Simulation summary

According to hybrid DFT (HSE06), lead at the indium position (site 1 of 2) in monoclinic indium vanadate (C2/m) (1 in 4) has an a of 10.29 Å, a b lattice parameter of 9.667 Å, a c of 7.077 Å, an average bond length at the dopant site (6 nearest neighbors) of 2.299 Å and a ΔV/V (per-atom volumes) of 3.377 %. According to r2SCAN+rVV10, niobium trisulfide-I (P$\bar{1}$) has an a of 4.996 Å, a b lattice parameter of 6.755 Å and a c of 9.181 Å. In experiments on it, a = 4.963, b = 6.73, c = 9.144 Å (single crystal, single-crystal X-ray diffraction, on the paper's own axes). At the DFT (r2SCAN) level, magnesium at the tungsten position in Al$_{5}$W (P6$_{3}$22) (1 in 8) shows an a of 4.883 Å, a c of 8.902 Å, an average bond length at the dopant site (12 nearest neighbors) of 2.851 Å and a ΔV/V (per-atom volumes) of 1.376 %. According to DFT (r2SCAN), bromine at the sulfur position in KNaS (Pnma) (1 in 8) has an a of 7.940 Å, a b lattice parameter of 4.674 Å, a c of 8.563 Å, an average bond length at the dopant site (9 nearest neighbors) of 3.296 Å and a ΔV/V (per-atom volumes) of 6.215 %. At the DFT (r2SCAN) level, BaBiCu (P$\bar{6}$m2) shows an a of 4.681 Å, a c of 4.891 Å, a crystal density of 7.333 g/cm3, an average nearest-neighbour interatomic distance of 3.017 Å and a smallest interatomic separation of 2.702 Å. According to DFT (r2SCAN), arsenic at the sulfur position (next to 2 Mo and 1 V) in a sheet of MoS$_{4}$V (1 in 24) has an a of 3.185 Å, a b lattice parameter of 5.520 Å, a height difference Δz between the highest and lowest atoms of 3.348 Å, an average bond length at the dopant site (3 nearest neighbors) of 2.579 Å and a change in the in-plane area per atom of -0.338 %. According to hybrid DFT (HSE06), Ir substituting for Al in ZnAl2O4 spinel (Fd-3m) (1 in 8) has an a of 8.145 Å, an average bond length at the dopant site (6 nearest neighbors) of 2.047 Å and a ΔV/V (per-atom volumes) of 2.368 %. According to DFT (r2SCAN), RuCoPbO6 (P312) has an a of 5.038 Å and a c of 4.914 Å. According to hybrid DFT (HSE06), KB2BiO6 (P-1) has an a of 4.989 Å, a b lattice parameter of 4.989 Å, a c of 6.898 Å, a crystal density of 4.495 g/cm3, an average nearest-neighbour interatomic distance of 1.584 Å and a mean separation ⟨d⟩ between bismuth and its 6 closest neighbors of 2.087 Å. At the hybrid DFT (HSE06) level, Ti substituting for Y in Y3InO6 (R-3) (1 in 12) shows an a of 9.442 Å, a c of 10.99 Å, an average bond length at the dopant site (6 nearest neighbors) of 2.153 Å and a ΔV/V (per-atom volumes) of -1.715 %. At the DFT (r2SCAN) level, zinc at the palladium position (8-fold site) in BaPd$_{5}$ (P6/mmm) (1 in 30) shows an a of 5.539 Å, a c of 4.367 Å, an average bond length at the dopant site (8 nearest neighbors) of 2.662 Å and a ΔV/V (per-atom volumes) of -0.162 %. At the DFT (r2SCAN) level, iron at the nickel position (4-fold site) in Ca$_{2}$Ni$_{3}$Si$_{4}$Zn (C222) (1 in 9) shows an a of 5.632 Å, a b lattice parameter of 5.638 Å, a c of 9.791 Å, an average bond length at the dopant site (4 nearest neighbors) of 2.448 Å and a ΔV/V (per-atom volumes) of 0.685 %. At the DFT (r2SCAN) level, tantalum at the titanium position in AuRuTi$_{2}$ (P4/mmm) (1 in 16) shows an a of 3.057 Å, a c of 6.765 Å, an average bond length at the dopant site (13 nearest neighbors) of 2.883 Å and a ΔV/V (per-atom volumes) of 0.451 %. At the DFT-PBEsol level, carbon at the nitrogen position (site 5 of 8) in Cr$_{2}$N$_{4}$NbTi (P1) (1 in 16) shows an a of 2.985 Å, a b lattice parameter of 5.130 Å, a c of 9.778 Å, an average bond length at the dopant site (6 nearest neighbors) of 2.094 Å and a ΔV/V (per-atom volumes) of 0.107 %. According to DFT (r2SCAN), gold at the palladium position in CaGa$_{2}$MgPd$_{2}$ (P$\bar{3}$m1) (1 in 12) has an a of 4.382 Å, a c of 6.895 Å, an average bond length at the dopant site (7 nearest neighbors) of 2.785 Å and a ΔV/V (per-atom volumes) of 0.500 %. According to DFT-PBEsol, AuRbTe$_{3}$U (Cmcm) has an a of 4.309 Å, a b lattice parameter of 16.20 Å, a c of 11.13 Å, a crystal density of 7.721 g/cm3, an average nearest-neighbour interatomic distance of 2.932 Å and a smallest interatomic separation of 2.723 Å. According to DFT (r2SCAN), arsenic at the sulfur position (next to 2 Ca and 4 Sn) in CaS$_{4}$Sn$_{3}$ (Cmmm) (1 in 16) (remark: doubtful: the cells may differ in a second way, such as a distortion that only some of them made, so their differences needn't come from the stated change) has an a of 8.360 Å and a ΔV/V (per-atom volumes) of 1.182 %. At the DFT (r2SCAN) level, hafnium(IV) nitride (C2/m) shows an a of 10.58 Å, a b lattice parameter of 3.201 Å and a c of 5.631 Å. According to DFT (r2SCAN), indium at the gold position (next to 6 Sb) in Au$_{4}$GeSb$_{3}$ (Pm$\bar{3}$m) (1 in 16) has an a of 5.662 Å, an average bond length at the dopant site (6 nearest neighbors) of 2.977 Å and a ΔV/V (per-atom volumes) of 1.506 %. At the DFT (r2SCAN) level, magnesium at the scandium position (8-fold site) in Ir$_{5}$Sc$_{4}$Y (P4/mmm) (1 in 16) shows an a of 3.179 Å, a c of 16.92 Å, an average bond length at the dopant site (8 nearest neighbors) of 2.778 Å and a ΔV/V (per-atom volumes) of -0.548 %. According to DFT (r2SCAN), Nb substituting for Ag in AgGaTe2 (I-42d) (25% Nb) has an a of 6.329 Å, a c of 12.51 Å, an average bond length at the dopant site (4 nearest neighbors) of 2.680 Å and a ΔV/V (per-atom volumes) of 2.182 %. At the DFT (r2SCAN) level, YRh2B2C (I4/mmm) shows an a of 3.768 Å, a c of 10.35 Å, a crystal density of 7.422 g/cm3, an average nearest-neighbour interatomic distance of 1.917 Å and a smallest interatomic separation of 1.495 Å. According to DFT (r2SCAN), Al$_{2}$As$_{2}$Ga$_{3}$Sb$_{3}$ (I$\bar{4}$m2) has an a of 4.218 Å and a c of 29.78 Å. According to DFT (r2SCAN), Pt substituting for Fe in FeSb4 (C2) (1 in 6) has an a of 6.074 Å, a b lattice parameter of 12.33 Å, a c of 6.603 Å, an average bond length at the dopant site (6 nearest neighbors) of 2.706 Å and a ΔV/V (per-atom volumes) of 2.329 %. According to DFT (r2SCAN), InRhSrZn (R3m) has an a of 4.410 Å and a c of 17.34 Å. At the DFT (r2SCAN) level, nitrogen at the carbon position (site 1 of 2) in C$_{3}$SiW$_{4}$ (P6$_{3}$/mmc) (16.7% N) shows an a of 3.081 Å, a c of 22.44 Å, an average bond length at the dopant site (6 nearest neighbors) of 2.261 Å and a ΔV/V (per-atom volumes) of -0.364 %. According to DFT (r2SCAN), germanium at the nickel position in ilmenite nickel(II) titanate (R$\bar{3}$) (1 in 8) (remark: not the ground state) has an a of 5.023 Å, a c of 13.72 Å, an average bond length at the dopant site (6 nearest neighbors) of 1.935 Å and a ΔV/V (per-atom volumes) of -0.091 %. According to DFT (r2SCAN), rhenium at the tungsten position (next to 4 Mo and 4 W) in MoNbW$_{2}$ (F$\bar{4}$3m) (1 in 16) has an a of 6.378 Å, an average bond length at the dopant site (8 nearest neighbors) of 2.752 Å and a ΔV/V (per-atom volumes) of -0.276 %. According to DFT (r2SCAN), Pt$_{3}$Si$_{4}$Zr$_{2}$ (Cmce) has an a of 5.464 Å, a b lattice parameter of 14.33 Å, a c of 7.184 Å, a crystal density of 10.39 g/cm3, an average nearest-neighbour interatomic distance of 2.528 Å and a smallest interatomic separation of 2.403 Å. According to DFT (r2SCAN), C substituting for P in AgCu2PS4 (Pmn21) (12.5% C) has an a of 7.595 Å, a b lattice parameter of 6.226 Å, a c of 6.158 Å, an average bond length at the dopant site (4 nearest neighbors) of 1.862 Å and a ΔV/V (per-atom volumes) of -1.430 %. At the DFT (r2SCAN) level, BaPd3Ga4 (P4/mmm) shows an a of 4.396 Å and a c of 8.275 Å. According to hybrid DFT (HSE06), AlN$_{5}$Sc$_{3}$Y (Imm2) has an a of 3.168 Å, a b lattice parameter of 4.562 Å, a c of 15.89 Å, a crystal density of 4.640 g/cm3, an average nearest-neighbour interatomic distance of 2.186 Å and a mean separation ⟨d⟩ between aluminum and its 6 closest neighbors of 2.200 Å.